DFT results

Compound & Space group & Case & Theory & Remark & Result & expt. \\
\hline
SnClI & #62 & - & r2SCAN+rVV10 & - & cell parameter a 8.526 angstrom; lattice constant b 4.384 angstrom; unit cell dimension c 10.14 angstrom; calculated density 4.926 g/cm³; average nearest-neighbour interatomic distance 2.769 angstrom & a = 8.42, b = 4.43, c = 10.04 Å (X-ray diffraction, on the paper's own axes) \\
La2Pt3Si & #25 & - & SevenNet-l3i5 (machine-learned potential) & without LO-TO splitting & maximum zone-center phonon frequency (no LO-TO splitting) 318 cm^-1 & - \\
Zn5S3Se2 & #8 & - & hybrid DFT (HSE06) & - & mean atomic volume 21.2 Å³/atom & - \\
Cs3TaSeTe3 & #160 & - & DFT (PBEsol) & - & c44 4.88 GPa & - \\
FeCr2S4 & C2/m & at 6 GPa & hybrid DFT (HSE06) & - & DOS near E_F (about ±0.2 eV) 0.179 states/eV per atom & - \\
CdZnPb2Sb4 & #82 & - & r2SCAN+SOC & doubtful: it includes the strain energy of another functional's geometry & enthalpy of formation -0.01 eV atom⁻¹ & - \\
Mn3FeAl4 & P4/mmm & -1.5% biaxial strain in the (110) plane & DFT (PBEsol) & - & magnetic moment 0.76 Bohr magnetons per atom & - \\
CuHg2BS4 & #82 & -0.75% uniaxial strain along [100] & DFT (PBEsol) & - & theoretical minimum direct band gap 0.257 eV & - \\
Al3B2As5 & #160 & +1.2% biaxial strain in the (10-10) plane & PET-OMat-S (machine-learned potential) & without LO-TO splitting & maximum zone-center phonon frequency (no LO-TO splitting) 644 cm^-1 & - \\
Sn3Ge8Si & P3m1 & - & DFT (r2SCAN) & - & enthalpy of formation 0.08 eV atom⁻¹ & - \\
Na2ZnSnS4 & #121 & - & B3LYP & - & c44 9.82 GPa; ω_max(Γ) of the simulation cell 330.9 cm^-1; Hill-averaged Poisson ratio 0.349 & - \\
Cu2HgSiS4 & #121 & - & PET-MAD-S 1.6 (machine-learned potential) & - & VRH shear modulus G 28.15 GPa; modulus of elasticity (Hill average) 75.01 GPa; c11 100.6 GPa; c12 67.33 GPa; c13 61.66 GPa; c33 90.49 GPa & - \\
Zr4Sn2CN & #164 & - & PET-OMat-S (machine-learned potential) & - & c44 82.98 GPa; Hill-averaged Poisson ratio 0.269; polycrystalline longitudinal sound velocity 5.525 km/s; transverse sound velocity v_t of the polycrystalline aggregate 3.107 km/s; Debye temperature from elastic wave velocities 394.1 K & - \\
SbS2 & #12 & +1% biaxial strain in the (001) plane, other dimensions held & r2SCAN+D3(BJ) & - & minimum optical phonon frequency ω_min at the Γ point (imaginary modes negative) 18.79 cm^-1 & - \\
TiMo3S2Se6 & #156 & -4.5% biaxial strain in the (0001) plane, other dimensions held & r2SCAN+D3(BJ) & - & average nearest-neighbour interatomic distance 2.458 angstrom; shortest Ti nearest-neighbour distance 2.484 angstrom; largest Ti–ligand distance in the first coordination shell 2.490 angstrom & - \\
GaAlNSb & #26 & - & PET-OMAD-S (machine-learned potential) & - & VRH shear modulus G 31.53 GPa; modulus of elasticity (Hill average) 84.18 GPa; Hill-averaged Poisson ratio 0.335; polycrystalline longitudinal sound velocity 4.889 km/s; transverse sound velocity v_t of the polycrystalline aggregate 2.435 km/s; Debye temperature from elastic wave velocities 309.5 K & - \\